LaIrP (I41md): theory against experiment

Lattice constant a. Calculations give 4.165 Å with r2SCAN meta-GGA and 4.119 Å with DFT (PBEsol). Measurements give 4.149 Å (X-ray diffraction).

Superconducting temperature. Calculations give 7.2 K with PBEsol + spin-orbit coupling, by McMillan's formula, 5.8 K with r2SCAN, by McMillan's formula, 6 K with anisotropic Eliashberg theory in PBEsol, 7.6 K with PBEsol + spin-orbit coupling, by Allen and Dynes formula, 6.1 K with r2SCAN, by Allen and Dynes formula, 5.8 K with isotropic Eliashberg theory in PBEsol, 6.8 K with PBEsol + spin-orbit coupling and 5.4 K with r2SCAN meta-GGA. Experiment gives 5.3 K.

Band gap. Calculations give 0.00 eV with HSE12s, 0.00 eV with vdW-DF-cx, 0.00 eV with r2SCAN+rVV10, 0.00 eV with rev-vdW-DF2, 0.00 eV with r2SCAN meta-GGA, 0.00 eV with PBEsol+SOC, 0.00 eV with DFT (PBE), 0.00 eV with HSE06 hybrid DFT, 0.00 eV with SCAN, 0.00 eV with DFT (PBEsol), 0.00 eV with optB88-vdW, 0.00 eV with r2SCAN+SOC, 0.00 eV with DFT-LDA and 0.00 eV with r2SCAN+D3(BJ)-ATM. Measurements give 0 eV (a metal, no gap).

Lattice constant c. Calculations give 14.21 Å with DFT (PBEsol) and 14.27 Å with r2SCAN meta-GGA. In the lab it is 14.278 Å (X-ray diffraction).

Electron-phonon coupling. Calculations give 0.91 with DFT (PBEsol), 0.86 with linear response in PBEsol, 0.9 with PBEsol + spin-orbit coupling and 0.81 with r2SCAN meta-GGA. In the lab it is 0.67.